Computed values

Q: What does GGA-PBEsol give for NiTe$_2$V$_2$O$_{10}$ [P$\bar{1}$, #2]?
A: The lattice parameter a is 4.721 angstrom, the lattice constant b is 6.288 angstrom and the lattice parameter c is 6.418 angstrom.

Task: estimate the r²SCAN result for Ni$_2$Ru$_2$W [Fmm2, #42].
Answer: lattice parameter a 3.751 angstrom, lattice constant b 3.753 angstrom, lattice parameter c 18.23 angstrom, density 13.03 g cm⁻³, average nearest-neighbor distance ⟨d$_{NN}$⟩ 2.579 angstrom and average distance from W to its 12 nearest neighbors 2.671 angstrom

Task: estimate the r²SCAN result for cadmium substituting for gallium (Cd$_{Ga}$) in Ga$_4$Zn$_3$Mg$_2$ [Fmmm, #69] (1 in 16).
Answer: lattice parameter a 5.169 angstrom, lattice constant b 8.565 angstrom, lattice parameter c 14.07 angstrom, mean dopant–neighbour distance over the 13 closest atoms 3.034 angstrom and change in cell volume per atom 0.730 %

Task: estimate the HSE result for gold substituting for beryllium (Au$_{Be}$) in beryllia (BeO) [P4$_2$/mnm, #136] (1 in 32).
Answer: lattice parameter a 4.653 angstrom, lattice parameter c 2.708 angstrom, mean dopant–neighbour distance over the 4 closest atoms 2.077 angstrom and change in cell volume per atom 3.606 %

Task: estimate the r²SCAN result for Ti2As [P31m].
Answer: lattice parameter a 6.793 angstrom and lattice parameter c 3.595 angstrom

Q: What does r²SCAN give for TiYNO$_2$ [I2$_1$2$_1$2$_1$, #24]?
A: The lattice parameter a is 5.460 angstrom, the lattice constant b is 5.488 angstrom and the lattice parameter c is 7.661 angstrom.

Q: What does r²SCAN give for aluminum substituting for magnesium (Al$_{Mg}$) in Zn$_3$MgSi$_2$O$_8$ [Imm2, #44] (1 in 4)?
A: The lattice parameter a is 5.648 angstrom, the lattice constant b is 5.795 angstrom, the lattice parameter c is 8.390 angstrom, the mean dopant–neighbour distance over the 4 closest atoms is 1.827 angstrom and the change in cell volume per atom is 0.415 %.

Task: estimate the r²SCAN result for monoclinic V$_6$C$_5$ [C2/m, #12].
Answer: lattice parameter a 5.090 angstrom, lattice constant b 8.781 angstrom, lattice parameter c 5.067 angstrom, density 5.695 g cm⁻³, average nearest-neighbor distance ⟨d$_{NN}$⟩ 1.959 angstrom and angle between the a and c axes of the conventional cell 109.7 °

Task: estimate the r²SCAN result for calcium substituting for copper (Ca$_{Cu}$) in auricupride (Cu$_3$Au) (1 in 24).
Answer: lattice parameter a 3.780 angstrom, mean dopant–neighbour distance over the 12 closest atoms 2.809 angstrom and change in cell volume per atom 3.529 %

Task: estimate the r2SCAN+D3(BJ) result for Bi$_2$SrO$_4$ [C2/m, #12].
Answer: lattice parameter a 19.25 angstrom, lattice constant b 4.337 angstrom, lattice parameter c 6.006 angstrom, density 7.561 g cm⁻³, average nearest-neighbor distance ⟨d$_{NN}$⟩ 2.132 angstrom and angle between the a and c axes of the conventional cell 93.56 °
When Bi2SrO4 (C2/m) is measured, a = 19.301, b = 4.356, c = 6.105 Å (X-ray powder diffraction, on the paper's own axes) and the density is 7.392 g/cm³ (from XRD lattice parameters).

Q: What does r²SCAN give for magnesium substituting for iron (Mg$_{Fe}$) in D019 GaFe$_3$ (1 in 18)?
A: The lattice parameter a is 5.196 angstrom, the lattice parameter c is 4.248 angstrom, the mean dopant–neighbour distance over the 12 closest atoms is 2.653 angstrom and the change in cell volume per atom is 2.537 %.

Task: estimate the r²SCAN result for tetragonal perovskite potassium manganese trifluoride [I4/mcm, #140].
Answer: lattice parameter a 5.873 angstrom and lattice parameter c 8.396 angstrom
Experimentally, it has a = 5.885, c = 8.376 Å (tetragonal, below Tc1, 95 K).